Computed values

crystal; space group; case; method; result; measured
calcite-type ScBO3; R-3c; at 4.5 GPa; GGA-PBEsol; "unit cell dimension a 4.740 Å; lattice parameter c 14.99 Å; crystal density 3.545 g/cc; average nearest-neighbor distance 1.524 Å; smallest first-neighbour distance of boron 1.379 Å; d_max from B to its first coordination shell 1.379 Å"; "ScBO3 (R-3c) at ambient pressure: a = 4.748, c = 15.262 Å (diffraction); ScBO3 (calcite type, R-3c) at ambient pressure: density = 3.45 g/cm³"
half-Heusler TiNiGe; F-43m; -; GGA-PBEsol; "unit cell dimension a 5.592 Å; crystal density 6.808 g/cc; average nearest-neighbor distance 2.421 Å; smallest first-neighbour distance of germanium 2.421 Å; d_max from Ge to its first coordination shell 2.421 Å"; TiNiGe (NiTiSi type, Pnma): density = 7.11 g/cm³ (293 K, X-ray density, X-ray diffraction)
A15 V3Sb; Pm-3n; -; GGA-PBEsol; "unit cell dimension a 4.874 Å; crystal density 7.878 g/cc; average nearest-neighbor distance 2.509 Å"; a = 4.945 Å (A15)
cubic TiHf3N4; Pm-3m; -; GGA-PBEsol; "unit cell dimension a 4.444 Å; crystal density 12.10 g/cc; average nearest-neighbor distance 2.222 Å"; -